{"compound": "ordered TiGe0.5Si0.5O4", "space_group": "I-4", "method": "MACE-MPA-0 (machine-learned potential)", "volume [Å3/atom]": 9}
{"compound": "C6H14N4O4S2", "space_group": "P-1", "method": "HSE06+D3(BJ)", "calculated band-gap energy [eV]": 3.7}
{"compound": "MnFe5Al6", "space_group": "P4/mmm", "system": "+3.38% shear, axes [110] and [001]", "method": "DFT (LDA)", "electronic density of states near the Fermi level (within about 0.4 eV) [states/eV per atom]": 1.179, "spin polarisation in the vicinity of the Fermi level [%]": -46.14, "largest on-site spin moment [μ_B]": 1.990}
{"compound": "RaCr2Bi2", "space_group": "I4/mmm", "system": "at 1.5 gigapascals", "method": "DFT-r2SCAN", "relative volume variation [%]": -3.415}
{"compound": "chalcopyrite magnesium germanium arsenide", "method": "DFT-HSE06", "calculated band-gap energy [eV]": 1.5}
{"compound": "ordered Zn0.5Cd0.5Te", "space_group": "P-4m2", "system": "+1.5% axial strain in the [110] direction", "method": "DFT-r2SCAN", "volume [Å3/atom]": 32}
{"compound": "BaSeP2O8", "space_group": "C2/m", "system": "(001) plane strained biaxially by -4.5%", "method": "MACE-MPA-0 (machine-learned potential)", "strain-induced change in total energy [meV/atom]": 26.37, "mean biaxial stress (tension positive) [GPa]": -6.729}
{"compound": "Hf4Pt3Au", "space_group": "Pm", "method": "DFT-r2SCAN", "electronic density of states near the Fermi level (within about 0.2 eV) [states/eV per atom]": 0.450, "Hill-averaged shear modulus G_H [GPa]": 58.66, "Hill-averaged Young's modulus [GPa]": 158.9, "isotropic Poisson ratio (VRH)": 0.354, "longitudinal acoustic velocity (polycrystalline average) [km/s]": 3.983, "S-wave velocity of the polycrystalline material [km/s]": 1.893}
{"compound": "TcCuF6", "space_group": "R-3", "method": "DFT-PBEsol", "volume [Å3/atom]": 12}
{"compound": "ordered NiWSi1.5Ge0.5", "space_group": "P4mm", "system": "+1.5% shear, axes [100] and [001]", "method": "DFT-r2SCAN", "calculated band-gap energy [eV]": 0.0}
{"compound": "D019 V3Sn", "space_group": "P63/mmc", "system": "(0001) plane strained biaxially by -0.5%", "method": "DFT-r2SCAN", "electronic density of states near the Fermi level (within about 0.2 eV) [states/eV per atom]": 1.179, "strain-induced change in total energy [meV/atom]": 0.775, "mean biaxial stress (tension positive) [GPa]": -1.396}
{"compound": "Eu2CuAu3Si4", "space_group": "C222", "method": "DFT-PBEsol", "electronic density of states near the Fermi level (within about 0.2 eV) [states/eV per atom]": 1.159, "spin polarisation in the vicinity of the Fermi level [%]": 76.43, "largest on-site spin moment [μ_B]": 6.445}
{"compound": "cubic perovskite potassium manganese chloride", "system": "(111) plane strained biaxially by -1%", "method": "r2SCAN+rVV10", "volume [Å3/atom]": 24}
{"compound": "In2B2PAs3", "space_group": "Cm", "system": "(010) plane strained biaxially by +1.5%", "method": "HSE03", "calculated band-gap energy [eV]": 0.3}
{"compound": "Rb2ScRuO6", "space_group": "Fm-3m", "method": "DFT-PBEsol", "remark": "without LO-TO splitting", "ω_max(Γ) [cm^-1]": 761}
{"compound": "titanium trisulfide", "space_group": "P21/m", "system": "+3.6% shear, axes [100] and [010]", "method": "r2SCAN+D3(BJ)", "calculated band-gap energy [eV]": 0.4, "expt.": "unstrained TiS3 (P21/m): band gap 0.9 eV (77 K, photocurrent spectroscopy)"}
{"compound": "ordered Mg0.75Cd0.25O", "space_group": "R-3m", "method": "SevenNet-0 (machine-learned potential)", "volume [Å3/atom]": 11}
{"compound": "Co2SbO6", "space_group": "P-31m", "method": "DFT-r2SCAN", "formation energy [eV atom⁻¹]": -1.3}
{"compound": "YWN3", "space_group": "R3c", "method": "rSCAN", "calculated band-gap energy [eV]": 1.6}
{"compound": "CsMnBr3", "space_group": "P63/mmc", "system": "+2% biaxial strain in the (0001) plane", "method": "DFT-PBEsol", "remark": "not the ground state", "volume [Å3/atom]": 33, "expt.": "unstrained CsMnBr3 (P63/mmc): volume 32.76 Å³/atom (diffraction)"}
{"compound": "Cr3Al2C2", "space_group": "Cmmm", "system": "on the lattice of Cr3Al2B2", "method": "DFT-PBEsol", "calculated band-gap energy [eV]": 0.0}
{"compound": "AuCuIn2Bi4", "space_group": "P3m1", "method": "DFT-PBEsol", "formation energy [eV atom⁻¹]": 0.0}
{"compound": "Cd3PCl3", "space_group": "Pm", "method": "DFT-r2SCAN", "theoretical density [g cm⁻³]": 3.736, "mean NN distance [Å]": 2.513, "length of lattice vector a [Å]": 6.954, "b lattice parameter [Å]": 4.383, "unit-cell parameter c [Å]": 6.990, "β (conventional cell) [degrees]": 98.05, "expt.": "Cd3PCl3 (trigonal, P-3): density 4.4 g/cm³ (powder, measured density)"}
{"compound": "ZrPdAuTl", "space_group": "F-43m", "method": "DFT-HSE06", "remark": "doubtful: it includes the strain energy of another functional's geometry", "formation energy [eV atom⁻¹]": -0.5}
{"compound": "Bi3TeS2", "space_group": "P-3m1", "method": "HSE06+D3(BJ)", "remark": "doubtful: it includes the strain energy of another functional's geometry", "formation energy [eV atom⁻¹]": -0.3}
{"compound": "Ca3Cd2AsP3", "space_group": "Cm", "method": "DFT (LDA)", "electronic density of states near the Fermi level (within about 0.2 eV) [states/eV per atom]": 0.113}
{"compound": "C10H2I2O2S2", "space_group": "P21/c", "system": "at 3 gigapascals", "method": "HSE06+D3(BJ)", "calculated band-gap energy [eV]": 1.1}
{"compound": "VPt", "space_group": "P4/mmm", "method": "DFT-PBEsol", "elastic constant C13 [GPa]": 166.6, "elastic constant C33 [GPa]": 455.3, "elastic constant C44 [GPa]": 180.0, "isotropic Poisson ratio (VRH)": 0.257, "longitudinal acoustic velocity (polycrystalline average) [km/s]": 5.683, "S-wave velocity of the polycrystalline material [km/s]": 3.250}
{"compound": "FePd4Ni4", "space_group": "I4/mmm", "system": "(110) plane strained biaxially by +1.5%", "method": "BEEF-vdW", "electronic density of states near the Fermi level (within about 0.2 eV) [states/eV per atom]": 1.037, "spin polarisation in the vicinity of the Fermi level [%]": -72.06, "largest on-site spin moment [μ_B]": 3.154}
{"compound": "Mg2Sn5S5Se2", "space_group": "R3m", "method": "DFT (LDA)", "electronic density of states near the Fermi level (within about 0.4 eV) [states/eV per atom]": 0.066}
{"compound": "Ag2CdSiSe4", "space_group": "Pmn21", "method": "MACE-MPA-0+D3(BJ) (machine-learned potential)", "compression modulus [GPa]": 49}
{"compound": "Ag6SeO6", "space_group": "R-3", "method": "v2-sregTM", "remark": "doubtful: the gap is so narrow that the bands may be crossed or inverted", "calculated band-gap energy [eV]": 0.1}